Simulation summary

Calculations on Cu2CdSiSeTe3 [Cm] (-1% uniaxial strain along [100]) with HSE06 yield a volume per atom of 26.7 A^3/atom. With r2SCAN, we obtain for orthorhombic Si7C [Amm2, No. 38] (-1% isotropic strain within the (010) plane) a volume per atom of 17.2 A^3/atom. With optB86b-vdW, we obtain for cubic HfAuCu4 [F-43m, No. 216] a volume per atom of 13.7 A^3/atom. With r2SCAN, we obtain for monoclinic MoAs2 [C2/m, No. 12] (+1.6% isotropic strain within the (001) plane) a volume per atom of 17.3 A^3/atom. Experiment gives unstrained MoAs2 (C2) a volume of 16.77 Å³/atom (diffraction). Calculations on hexagonal Zr4Al5B3 [P-6m2, No. 187] with r2SCAN yield a volume per atom of 15.2 A^3/atom. With PET-OMat-S (machine-learned potential), we obtain for AlB3SbAs3 [Cm] a volume per atom of 17.5 A^3/atom. Calculations on orthorhombic Rb2Na2TiTe4 [C222, No. 21] with PET-MAD-S 1.6+D3(BJ) (machine-learned potential) yield a volume per atom of 38.6 A^3/atom. With AM05, we obtain for Fe2Si [P-3m1] a volume per atom of 10.4 A^3/atom. With r2SCAN+SOC, we obtain for hexagonal NaScCdH6 [P-6, No. 174] a volume per atom of 9.9 A^3/atom. With rev-vdW-DF2, we obtain for TaWPd2 [P4mm] a volume per atom of 15.9 A^3/atom. With LDA, we obtain for trigonal Sn3Se4Te2 [P3m1, No. 156] (external pressure of 3 GPa) (remark: doubtful: it relaxed to a cell whose proportions differ from the given one's by over 8%) a volume per atom of 24.4 A^3/atom. With HSE06, we obtain for tetragonal Ta3In [P4/mmm, No. 123] (-1.2% isotropic strain within the (100) plane) a volume per atom of 18.5 A^3/atom. Calculations on tetragonal VW2MoSi8 [P4/mmm, No. 123] with r2SCAN yield a volume per atom of 13.2 A^3/atom. With TPSSh, we obtain for tetragonal MgLiCuSnS4 [I-4, No. 82] (remark: doubtful: the cell isn't fully relaxed) a volume per atom of 21.5 A^3/atom. With SevenNet-0 (machine-learned potential), we obtain for cubic BaSnO3 [Pm-3m, No. 221] a volume per atom of 14.7 A^3/atom. Measurements on it find a volume of 13.87 Å³/atom (diffraction). With r2SCAN, we obtain for marcasite-type CuSe2 a volume per atom of 19.6 A^3/atom. When it is measured, the volume is 19.43 Å³/atom (diffraction).